TiTaSiGe [Pmmm, #47], -4.5% biaxial strain in the (001) plane / DFT-PBEsol / calculated bandgap energy: 0.00 eV
CdMnS₂ [Cm, #8] / mBJ / calculated bandgap energy: 2.40 eV [measured: Mn0.5Cd0.5S (alloy): optical gap 2.24 eV (powder, direct-gap plot, (αhν)^2, diffuse reflectance Tauc plot)]
Ge5Si [Imm2], +1% biaxial strain in the (001) plane / r2SCAN0 (remark: doubtful: the step to a band edge, which was taken from another method's bands, may not hold here) / calculated bandgap energy: 1.64 eV
PtSn₄ [Ccce, #68], +3% uniaxial strain along [001] / DFT-PBEsol / calculated bandgap energy: 0.00 eV [measured: unstrained PtSn4 (orthorhombic PtSn4 type, Ccce): band gap 0 eV (metallic, no gap)]